| crystal | symmetry | case | theory | remark | result | experiment |
|---|---|---|---|---|---|---|
| TiAuInGa | Pmmm | - | HSE06 | - | theoretical band-gap energy 0.00 eV | - |
| YBiO2I2 | P4mm | +2% biaxial strain in the (001) plane | LDA (VWN) | - | theoretical lowest direct band-gap energy E_dir 1.894 eV | - |
| Ti3N4 | R-3m | - | PET-OMat-S (machine-learned potential) | - | lowest optical phonon frequency at Γ (imaginary shown as negative) -149.3 cm⁻¹ | - |
| Rb2CdF2I2 | I4/mmm | -0.5% biaxial strain in the (001) plane | r2SCAN | - | lowest optical phonon frequency at Γ (imaginary shown as negative) 39.58 cm⁻¹; one-third of the trace of the high-frequency dielectric tensor 3.119; n_∞ (orientational average) 1.766; optical birefringence (extraordinary minus ordinary) 0.140 | - |
| Mg2In | Immm | - | PBEsol | - | compression modulus 44 GPa | - |
| Sc4AuGa3 | P4/mmm | - | BEEF-vdW | - | density of electronic states g(E) within roughly 0.2 eV on either side of the Fermi level 0.732 states/eV per atom | - |
| TiSiC2 | R3m | - | PBEsol | doubtful | average electron effective mass 0.77 m_0 | - |
| NaRbKSb | F-43m | - | HLE17 | - | theoretical lowest direct band-gap energy E_dir 0.717 eV | - |
| AgSnGaF6 | P312 | - | PBEsol | without LO-TO splitting | maximum zone-center phonon frequency (no LO-TO splitting) 489 cm⁻¹ | - |
| zinc-blende BP | F-43m | - | r2SCAN | - | mean phonon thermal conductivity κ_ph at a temperature of 300 K 471.4 W/m·K; Tr(κ_L)/3 at 300 K with zero isotopic mass variance 524.4 W/m·K | thermal conductivity 350 W/(m K) (300 K) |
| ordered In0.6Ga0.4As | I-4m2 | - | HSE06 | - | theoretical band-gap energy 0.57 eV | - |
| Au2InGaTe4 | I-4 | at 8 GPa | PBEsol+U | - | mean atomic volume 27.7 Å3/atom | - |
| Mo3Ir | Pm-3n | at 7.5 GPa | AM05 | - | mean atomic volume 14.6 Å3/atom | - |
| VO2 | P63mc | - | rVV10 | - | E_form -2.34 eV atom⁻¹ | V2O4 (P21/c): formation enthalpy -342 kcal/mol, or -2.47 eV/atom (298 K) |
| MgSe | P42/mnm | - | r2SCAN | - | mean atomic volume 27.3 Å3/atom | - |
| Sr2BiSbO6 | R-3 | - | PBEsol+D3(BJ) | - | mean atomic volume 14.7 Å3/atom | - |